Calculated properties

With HISS, we obtain for MoSbBi in I4/mmm (+1.5% biaxial strain in the (001) plane, other dimensions held) a computed bandgap energy of 0.00 eV. Calculations on CoF6Sn in R-3 with MVS yield a magnetic moment per atom of 0.38 Bohr magnetons per atom. Calculations on Mo2N3Zr in P4/mmm with LDA (remark: doubtful: it includes the strain energy of another functional's geometry) yield a formation energy from the elements of -1.02 eV/atom. Experimentally, unstrained HfO2 (P21/c) has a highest zone-centre phonon of 773 cm⁻¹ (Raman scattering). Calculations on monoclinic hafnium oxide in P2_1/c (biaxially strained by +2% in the (010) plane) with PBEsol (remark: without LO-TO splitting) yield an ω_max(Γ) of 759 1/cm. With revPBE0, we obtain for CuLaO3 in Ama2 a lowest zone-centre optic mode frequency (negative when imaginary) of 108.5 1/cm. With PET-OMat-S (machine-learned potential), we obtain for AgCuHf in I4mm a lowest zone-centre optic mode frequency (negative when imaginary) of 127.4 1/cm. Calculations on GaGeZn2 in R3m (constrained to the GaAl2Ge lattice) with PBEsol yield a ρλ perpendicular to the c-axis of 9.190 10⁻¹⁶ Ω m² and a bulk resistivity × MFP, c direction of 5.961 10⁻¹⁶ Ω m². Calculations on VIr2Rh in P4/mmm (+2% biaxial strain in the (110) plane) with BEEF-vdW yield a N(E) within ~0.2 eV of EF of 0.618 states/eV per atom, an average Fermi velocity of 4.467 10⁵ m/s, an E(ε) − E(0) of 20.91 meV per atom and a mean in-plane stress (negative in compression) of 11.57 GPa. With r2SCAN, we obtain for C3TiZr5 in R3 (constrained to the TiTa5C3 lattice) a N(E) within ~0.2 eV of EF of 0.647 states/eV per atom. Calculations on AgAuBr2Cl2 in P-1 (-4.5% biaxial strain parallel to (001), zero out-of-plane strain) with rev-vdW-DF2 yield a computed minimum direct band gap of 0.234 eV. Experimentally, unstrained SrF2 (fluorite, Fm-3m) has a highest zone-centre phonon of 383 cm⁻¹ (300 K). With r2SCAN, we obtain for cubic strontium fluoride in Fm-3m ([001]–[110] shear strain: +3%) (remark: without LO-TO splitting) an ω_max(Γ) of 292 1/cm. Measurements on unstrained SnS (orthorhombic, Pnma) find a smallest direct gap of 1.3 eV. With evGW0@r2SCAN, we obtain for herzenbergite (tin monosulfide) (biaxially strained by +2% in the (100) plane) (remark: doubtful: the result may owe much to the strain of another method's geometry) a computed minimum direct band gap of 1.851 eV. Calculations on Mo2NiSi2 in P4/mbm with r2SCAN+rVV10 yield a formation energy from the elements of -0.31 eV/atom. With LDA, we obtain for Ta2NbAsSb2 in Amm2 a computed bandgap energy of 0.00 eV. Calculations on RhTeY in F-43m with PBEsol+DMFT yield a long-time d-shell moment in the paramagnet (maximum over sites) of 0.000 μB and a max. d-shell μ_inst of 1.094 μB. Calculations on lithium gallium selenide in P-4m2 with PBEsol yield an effective mass of electrons of 0.16 m_e.